First-principles data

compound; symmetry; case; method; remark; result; lab value
InNb8O14; Pbam; -; DFT-r2SCAN; -; formation energy -2.54 eV per atom; -
Na2BaBi3ReO13; P-3; -; DFT-HSE06; -; "calculated least direct gap 2.71 eV; calculated band gap with spin-orbit coupling 2.69 eV"; -
BaIn2P2; P63/mmc; -; r2SCAN+rVV10; -; magnetic moment 0.00 μB per atom; -
CuBe3; P-4m2; (112) slab; DFT-r2SCAN; -; surface energy 2.36 J/m²; -
ordered Hf0.25Zr0.75SnO3; P1; -; DFT-r2SCAN; -; formation energy -2.77 eV per atom; -
Sn2S3; R-3; -; r2SCAN+rVV10; -; volume 25.0 Å³ per atom; Sn2S3 (Pnma): volume = 23.28 Å³/atom (diffraction)
Li6Ca3MgP2N8; P1; (001) slab; DFT-r2SCAN; may be polar; surface energy 1.32 J/m²; -
Tc3Ge; P42/mnm; -; DFT-PBEsol; -; volume 13.8 Å³ per atom; -
ordered MgTe0.25Se0.5S0.25; Pmm2; -; r2SCAN+rVV10; -; calculated band gap 2.13 eV; -
CaY4W2O12; C2/m; (310) slab; DFT-r2SCAN; -; surface energy 1.30 J/m²; -
TiCoGa5; P4/mmm; -; BEEF-vdW; -; "density 6.87 g/cm³; states at Fermi level 0.44 per eV per atom"; -
Ni8In4TaTe8; P63/mmc; -; r2SCAN+rVV10; -; volume 20.3 Å³ per atom; -
CaBe13; Fm-3c; -; DFT-r2SCAN; -; magnetic moment 0.00 μB per atom; -
La23TcO25(O2)11F; Pm; -; DFT-r2SCAN; -; "density 6.07 g/cm³; energy above competing phases 75 meV/atom; cohesive energy 6.28 eV/atom"; -
PbAl2S3; P-3m1; (0001) surface; DFT-r2SCAN; -; surface energy 0.03 J/m²; -
Ti4Co4SnSb3H; Cm; -; DFT-r2SCAN; -; formation energy -0.51 eV per atom; -